1. MoS2 in R-3m: r²SCAN+rVV10 volume 17.9 Å³ per atom [lab value: MoS2 (R3m): volume 17.61 Å³/atom (diffraction)]